hexagonal Hg3 Se2 Te1 (P6₃mc, no. 186); Stillinger-Weber (force field); bulk elastic modulus 47 GPa
cubic La3 Tl1 (Pm-3m, no. 221), ε_biax = -2.4% in the (001) plane; CHGNet 0.3.0 (machine-learned potential); cell volume per atom 32.8 Å^3/atom [lab value: unstrained La3 Tl1 (Pm-3m): volume = 32.39 Å³/atom (diffraction)]
rock-salt GeS; PBE+SOC; vL (polycrystal) 5.468 km/s; speed of sound (shear waves, polycrystal) 3.345 km/s; elastic-constant Debye temperature TD 404.7 K
tetragonal As1 B2 Sb1 (P-4m2, no. 115); LDA; C33 231.0 GPa; C44 120.7 GPa; ν_VRH 0.163; Vickers hardness (empirical model) 15.55 GPa; vL (polycrystal) 6.645 km/s; speed of sound (shear waves, polycrystal) 4.217 km/s
CaCuFe4O8 (R3m); PBE; calculated density 4.919 g cm⁻³; mean distance to the closest neighbouring atom 1.933 Å; a-axis lattice constant 5.820 Å; c-axis lattice parameter 15.71 Å; average nearest-neighbor distance at the 4-coordinate Cu site 1.992 Å
orthorhombic Hg1 Mg1 Se4 Zn2 (Pmm2, no. 25), ε_biax = -1% in the (001) plane; MACE-MPA-0 (machine-learned potential); lowest zone-center optical phonon frequency (negative if imaginary) 27.85 cm^-1
orthorhombic P2 Sn1 Zn1 (Fdd2, no. 43), ordered I-4 structure; LDA; cell volume per atom 21.8 Å^3/atom
orthorhombic Co1 Fe2 Rh1 (Cmmm, no. 65), ε_biax = +1.5% in the (100) plane; PBEsol; longest Rh bond length in the first coordination shell 2.910 Å; lattice strain Δd/d0 of the (100) planes -1.767 %
rhombohedral Hf3 N8 Si3 (R-3m, no. 166); HSE06@PBE; calculated minimum direct band gap 3.104 eV
monoclinic Cu4 Li3 Nb1 O8 (C2/m, no. 12), uniaxial strain ε = +1.2% along [001]; PBEsol; mean density of states in a window of roughly ±0.4 eV centred on EF 0.251 states/eV per atom; spin polarization around the Fermi energy 2.98 %; largest single-site spin moment (m_max) 0.530 Bohr magnetons; strain energy 0.579 meV per atom; uniaxial stress (tension positive) 1.818 GPa
monoclinic Mo3 O12 W1 (Pm, no. 6); rev-vdW-DF2; orientationally averaged effective hole mass (harmonic average) 1.756 mₑ
MoVS4, sheet, +2% uniaxial strain in its plane, at right angles to a shortest lattice vector, other dimensions held; optB86b-vdW; mean density of states in a window of roughly ±0.2 eV centred on EF 0.526 states/eV per atom; strain energy 3.976 meV per atom; uniaxial membrane stress (negative in compression) 2.244 N/m